First-principles data

[rev-vdW-DF2] Ni2CuAuSe8 (C2/m): volume per atom = 19.6 A^3/atom
[MACE-MPA-0 (machine-learned potential)] AlSiSb (P3m1), +1.5% equibiaxial strain in (112̄0): volume per atom = 27.1 A^3/atom
[r2SCAN meta-GGA] Nb₅Si₃ (I4/mcm), under uniaxial strain of -1.5% in the [100] direction: volume per atom = 16.0 A^3/atom; vs measured: unstrained Nb5Si3 (I4/mcm): volume 15.91 Å³/atom (diffraction)
[r2SCAN+D3(BJ)] As₃SeS₂Cl₃ (P1), ordered P1 structure with 33% unlike-atom pairs: volume per atom = 24.7 A^3/atom
[BEEF-vdW] ScInGe₂O₇ (C2/m): volume per atom = 13.2 A^3/atom
[PET-OMat-S (machine-learned potential)] BeMgSi₂P₄ (I4̄): volume per atom = 19.0 A^3/atom
[r2SCAN meta-GGA] cubic quadruple perovskite Mn₇LaO₁₂, at 4 GPa: volume per atom = 10.2 A^3/atom
[r2SCAN+SOC] Cu₂SrGeSb₂ (P3̄m1), -1% equibiaxial strain in (0001): volume per atom = 22.6 A^3/atom
[r2SCAN meta-GGA] CoTi₃Hf₃Sb₂ (P6̄2m): volume per atom = 19.0 A^3/atom
[r2SCAN meta-GGA] Al₃CuRh₂ (P4/mmm): volume per atom = 13.1 A^3/atom
[r2SCAN+D3(BJ)] Al₃Ga₅TeSe₇ (P3m1), at 6 GPa: volume per atom = 22.3 A^3/atom
[DFT (PBEsol)] Ag2CdSiSTe3 (Cm), Cm order with 67% unlike pairs: volume per atom = 28.0 A^3/atom
[DFT (PBEsol)] tetragonal GaAgS₂, -0.8% equibiaxial strain in (110): volume per atom = 20.7 A^3/atom; vs measured: unstrained GaAgS2 (I-42d): volume 21.30 Å³/atom (diffraction)
[DFT (PBEsol)] InAu₄ (Imma): volume per atom = 18.0 A^3/atom
[rev-vdW-DF2] Ge₅Se₆ (R3̄m): volume per atom = 22.6 A^3/atom
[HSE06 hybrid DFT] AlBiO₃ (R3̄c): volume per atom = 10.7 A^3/atom
[HSE06 hybrid DFT] Pt₃Mo (P6₃/mmc): volume per atom = 15.0 A^3/atom
[DFT (PBEsol)] Cs2GeCl5Br (I4mm): volume per atom = 30.2 A^3/atom
[DFT-LDA] Mg2Sc6O (Fm-3m): volume per atom = 19.5 A^3/atom
[SevenNet-0 (machine-learned potential)] Co₂RhMgC (P4/mmm), +2.25% equibiaxial strain in (001): volume per atom = 12.1 A^3/atom
[r2SCAN+D3(BJ)] HfPt4Te10 (C2/m), at 3 GPa: volume per atom = 24.9 A^3/atom
[HSE06 hybrid DFT] ordered Ta₀.₅Nb₀.₅Sn₂ (I422), +4.5% equibiaxial strain in (110): volume per atom = 23.6 A^3/atom
[PET-OMAD-S (machine-learned potential)] PbSnMo₆ (Pm3̄), -1.5% equibiaxial strain in (001): volume per atom = 16.2 A^3/atom
[DFT (PBEsol)] chalcopyrite InAgTe₂, +1% equibiaxial strain in (100): volume per atom = 33.2 A^3/atom; vs measured: unstrained InAgTe2 (I-42d): volume 33.02 Å³/atom (diffraction)
[DFT (PBEsol)] Ti2NbTe4 (C2/m), +2.25% biaxial strain in the (001) plane: volume per atom = 23.7 A^3/atom
[HSE06+D3] SeS (P1), +3% equibiaxial strain in (001): volume per atom = 30.7 A^3/atom
[r2SCAN meta-GGA] Co₅Ge₃ (Cmmm) (remark: doubtful): volume per atom = 11.6 A^3/atom
[DFT (PBEsol)] Co₃Ti₅ (P4/mmm): volume per atom = 13.4 A^3/atom
[PET-MAD-S 1.6 (machine-learned potential)] SnV₂ (I4/mmm), +1.5% equibiaxial strain in (001): volume per atom = 16.0 A^3/atom
[PET-OMat-S (machine-learned potential)] Ce₂AsCl₂I (P4mm), under uniaxial strain of +2% in the [001] direction: volume per atom = 27.1 A^3/atom
[DFT (PBEsol)] Rb₃N (Pm3̄m): volume per atom = 49.2 A^3/atom
[HSE06 hybrid DFT] TlKCl₄ (I4₁/a), +3% equibiaxial strain in (100): volume per atom = 33.3 A^3/atom; vs measured: unstrained TlKCl4 (I41/a): volume 30.33 Å³/atom (diffraction)